Mg4SSeTe2 in Pm, Pm order with 46% unlike pairs
functional: PET-OMAD-S (machine-learned potential)
volume per atom: 28 Å3/atom

CoPdNi2Ge4 in Pm
functional: DFT-LDA
average distance from the Co site to its 10 nearest neighbors: 2.547 Å

BaSrTi2O6 in R3m, ε_biax = +1.5% in the (0001) plane
functional: PET-OMAD-S (machine-learned potential)
total energy per atom referenced to zero strain: 5.401 meV per atom
⟨σ_∥⟩ (tension positive): 4.579 GPa

AlBAs2 in R3m, -1.5% uniaxial strain parallel to [0001]
functional: PBE0@PBE
computed min. direct gap: 2.073 eV

Ca2TiVO6 in P4/mmm, P = 6 GPa
functional: GGA-PBEsol
a-axis length: 3.760 Å
length of lattice vector c: 7.538 Å
theoretical density: 4.284 g cm⁻³
nearest-neighbor distance averaged over all atoms: 2.029 Å
shortest center-to-vertex distance in the Ti coordination polyhedron: 1.880 Å
longest Ti–neighbour distance in the first coordination sphere: 1.912 Å

PtIrAl in P3m1
functional: GGA-PBE
resistivity–mean free path product in the basal plane: 7.654 10⁻¹⁶ Ω m²
c-axis resistivity–mean free path product: 35.60 10⁻¹⁶ Ω m²

MoO3, freestanding sheet
functional: GGA-PBEsol
computed min. direct gap: 2.545 eV

TiSSe, sheet
functional: r²SCAN
remark: doubtful
electron work function: 5.5 eV

CaCdZn6S8 in P-42m
functional: SevenNet-0 (machine-learned potential)
lowest optical phonon frequency at Γ (imaginary shown as negative): 60.90 1/cm

InS, freestanding sheet
functional: GGA-PBEsol
ionization energy: 6.4 eV

Li2CuW2O8 in P-1
functional: DFT-LDA
maximum site-projected spin moment: 0.000 μB
experiment: ordered moment 0.65 μB (for Cu, at 1.5 K, by neutron diffraction, on a polycrystal)

Ag2H in P-3m1
functional: SevenNet-0 (machine-learned potential)
lowest optical phonon frequency at Γ (imaginary shown as negative): -475.8 1/cm

Zn4GeSiO8 in I-4
functional: GGA-PBEsol
bulk modulus: 130 GPa

NaBaTiBiO6 in F-43m, -2% uniaxial strain parallel to [001]
functional: GGA-PBE
volume per atom: 14 Å3/atom

MoNbSe4 in P-6m2, ε_biax = -0.8% in the (0001) plane
functional: PBE+D3(BJ)
volume per atom: 20 Å3/atom

Cd6S2Se3Te in P3m1
functional: Stillinger-Weber (force field)
volume per atom: 28 Å3/atom

GeSiO4 in Cmmm, ε_biax = -0.75% in the (001) plane
functional: GGA-PBE
longest O–neighbour distance in the first coordination sphere: 1.935 Å
lattice strain Δd/d_0 of the (001) planes: 0.441 %

Se in Pm-3m
functional: PBE+D3(BJ)
volume per atom: 22 Å3/atom
experiment: Se (P21/c): volume 29.25 Å³/atom (150 K, diffraction)

CoIr3Si4 in Pm
functional: r²SCAN
total density of states (TDOS) at E_F: 0.401 states/eV per atom

K3S2O in P3, ε_biax = +0.8% in the (0001) plane
functional: GGA-PBE
total energy per atom referenced to zero strain: 0.306 meV per atom
⟨σ_∥⟩ (tension positive): 0.303 GPa

SiO2 in P6322, -1.5% biaxial strain in the (11-20) plane
functional: CHGNet 0.3.0 (machine-learned potential)
total energy per atom referenced to zero strain: 1.474 meV per atom
⟨σ_∥⟩ (tension positive): -0.841 GPa

NbTi4N5 in R-3m
functional: AM05
density of states N(E) averaged over approximately E_F ± 0.2 eV: 0.432 states/eV per atom

Zn5S3SeTe in Imm2
functional: SCAN
computed min. direct gap: 1.576 eV

Sr2OSe in R-3m
functional: DFT-LDA
computed bandgap energy: 1.6 eV

Mg4TeO7 in F-43m, ε_biax = -3.6% in the (001) plane
functional: HSE06@PBE
computed bandgap energy: 2.5 eV

Al2TaNbO8 in Cm, +2% equibiaxial strain in (010), other strain components zero
functional: GGA-PBE
nearest-neighbor distance averaged over all atoms: 1.895 Å
shortest center-to-vertex distance in the O coordination polyhedron: 1.810 Å
longest O–neighbour distance in the first coordination sphere: 2.240 Å

MnAs in Pnma
functional: DFT-LDA
total magnetic moment per atom: 0.8 Bohr magnetons per atom
experiment: MnAs (P63/mmc): saturation moment per atom 1.8 μB (polycrystal, 2 K, SQUID magnetometry)

Hg2SeTe in P3m1, keeping the Cd2SeTe lattice
functional: PET-OMat-S (machine-learned potential)
lowest optical phonon frequency at Γ (imaginary shown as negative): 18.96 1/cm

IrCu2 in P-3m1, ε_biax = -1.5% in the (0001) plane
functional: SCAN
density of states N(E) averaged over approximately E_F ± 0.2 eV: 0.618 states/eV per atom

ErFeSn4 in Pmma
functional: GGA-PBE
E_form: -0.1 eV atom⁻¹

ZnCdSi2O6 in Cm, ε_biax = -0.75% in the (010) plane
functional: GGA-PBEsol
remark: doubtful
m_h* (harmonic average over directions): 0.870 m_0

LiMgPdAu in F-43m
functional: optB86b-vdW
density of states N(E) averaged over approximately E_F ± 0.2 eV: 0.326 states/eV per atom
Fermi-surface average of v_F: 8.450 10⁵ m/s
C11: 85.21 GPa
C12: 93.30 GPa
C44: 46.24 GPa